DFT results

## BeInAlSiN₄ (space group Pc)
HSE06 hybrid DFT results
calculated least direct gap: 4.48 eV

## K₂BiTeS (space group P1̄)
HSE06 hybrid DFT results
calculated least direct gap: 1.94 eV

## In3Ga3As2Se6 (space group P2)
HSE06 hybrid DFT results
calculated least direct gap: 1.34 eV
calculated band gap with spin-orbit coupling: 1.28 eV

## MnTi₃O₇ (space group P1̄)
HSE06 hybrid DFT results
calculated least direct gap: 2.60 eV

## pyrite-type CdSe₂ (space group Pa3̄)
HSE06 hybrid DFT results
calculated least direct gap: 1.72 eV
calculated band gap with spin-orbit coupling: 1.47 eV

## Cd₅Te₄Se (space group P3m1)
HSE06 hybrid DFT results
calculated least direct gap: 1.17 eV
calculated band gap with spin-orbit coupling: 0.87 eV
experimental value: Cd5Te4Se (alloy, F-43m): band gap 1.43 eV (photoluminescence)

## Li₂(NH₃)₂Te (space group C2/m)
vdW-DF3-opt2 results
calculated least direct gap: 2.14 eV

## Sr₂Pb₅Cu₂S₈ (space group Cccm)
HSE06 hybrid DFT results
calculated least direct gap: 1.70 eV

## MgF2 (space group P2/m)
HSE06 hybrid DFT results
calculated least direct gap: 9.20 eV
experimental value: MgF2 (P42/mnm): band gap 12.0 eV

## Bi₃SbS₆ (space group P2₁/m)
HSE06 hybrid DFT results
calculated least direct gap: 1.88 eV

## Rb₃Mg₄Au₃Sb₂O₁₂ (space group C2/m)
HSE06 hybrid DFT results
calculated least direct gap: 2.13 eV

## Al₂Te₂Se (space group Imm2)
HSE06 hybrid DFT results
calculated least direct gap: 2.71 eV
calculated band gap with spin-orbit coupling: 2.59 eV

## TlBa₆Ru₂Nb₃O₁₈ (space group P3̄m1)
HSE06 hybrid DFT results
calculated least direct gap: 1.06 eV

## HfZr3O8 (space group P1)
HSE06 hybrid DFT results
calculated least direct gap: 5.74 eV
calculated band gap with spin-orbit coupling: 5.53 eV

## Sr₂La₂O₅ (space group R3̄m)
HSE06 hybrid DFT results
calculated least direct gap: 5.03 eV

## LaCrO3 (space group Pnma)
r2SCAN meta-GGA results
calculated least direct gap: 2.48 eV
experimental value: optical gap 3.4 eV (orthorhombic, optical measurement)